Calculated properties

Calculations on ordered Hf0.25Ti0.75O2 in P-4m2 (strained +2.25% in shear between [110] and [001]) with PBEsol (remark: doubtful: the cells may differ in a second way, such as a distortion that only some of them made, so their differences needn't come from the stated change) yield a calculated bandgap energy of 2.1 eV. Calculations on Ga5AlP4As2 in Cm with GW (G₀W₀@PBE) yield a calculated bandgap energy of 2.0 eV. Calculations on Ru3Pd2Ge2Si3 in Cmmm with r2SCAN+D3(BJ) yield a calculated bandgap energy of 0.0 eV. With SCAN, we obtain for InGaAsSb in Pm (same cell size and shape as InGaPSb) a calculated bandgap energy of 0.0 eV. Calculations on thortveitite-type yttrium disilicate with GW (G₀W₀@PBE) yield a calculated bandgap energy of 6.9 eV. Calculations on eitelite Na2MgC2O6 with PBEsol yield a calculated bandgap energy of 4.4 eV. Calculations on In2AlP2As in P3m1 (at 6 GPa) with HSE06@PBE yield a calculated bandgap energy of 1.6 eV. Calculations on Pb3S2Se in Immm with r2SCAN yield a calculated bandgap energy of 0.5 eV. Calculations on MgHgW2O8 in P2 with HSE06@PBE yield a calculated bandgap energy of 4.0 eV. Calculations on InAlPAs in P3m1 (+4.5% uniaxial strain along [11-20]) with HSE06@PBE yield a calculated bandgap energy of 1.1 eV. With HSE06@PBE, we obtain for Pb2ZnI6 in P3m1 (same cell size and shape as Pb2CdI6) a calculated bandgap energy of 2.2 eV. Calculations on CoCd in P-6m2 with optB86b-vdW yield a calculated bandgap energy of 0.0 eV. Calculations on FeNiB2 in I-4m2 (biaxially strained by +3.6% in the (100) plane) with WC yield a calculated bandgap energy of 0.0 eV. Calculations on Sr2Cu3O4Cl2 in I4/mmm with LDA yield a calculated bandgap energy of 0.0 eV. With revPBE, we obtain for La4Rh3 in I-43d (biaxially strained by +1.5% in the (110) plane) a calculated bandgap energy of 0.0 eV. Calculations on SrCaTi2O6 in I-42m with HSE06 yield a calculated bandgap energy of 3.6 eV. With HSE06@PBE, we obtain for phenacite-type germanium nitride (uniaxial ε_[0001] = +1.6%, ε⊥ = 0) a calculated bandgap energy of 3.1 eV. With PW91, we obtain for NbTi2Si6 in C222 (+1.5% uniaxial deformation along [010]) a calculated bandgap energy of 0.0 eV. Calculations on GeSnO3 in Amm2 with optB88-vdW yield a calculated bandgap energy of 0.9 eV. With PBE, we obtain for an atomically thin sheet of tungsten ditelluride (WTe2) (both in-plane lattice constants changed by +0.5%) a calculated bandgap energy of 1.2 eV. With HSE06@PBE, we obtain for Ge2BiSb3Te8 in Pm (biaxially strained by +0.75% in the (001) plane) (remark: doubtful: the k-points may have missed a band edge, or a crossing of bands) a calculated bandgap energy of 0.4 eV. With TPSS, we obtain for ScInAl4N6 in Cm (+1.5% biaxial strain in the (010) plane) a calculated bandgap energy of 2.8 eV. With RPBE, we obtain for GeNi2O4 in Fd-3m a calculated bandgap energy of 0.8 eV. Calculations on M'-yttrium tantalate in P2/c with HSE06 yield a calculated bandgap energy of 5.6 eV. When it is measured, the optical gap is 5.1 eV (at an unstated temperature, from absorption and luminescence, on a powder).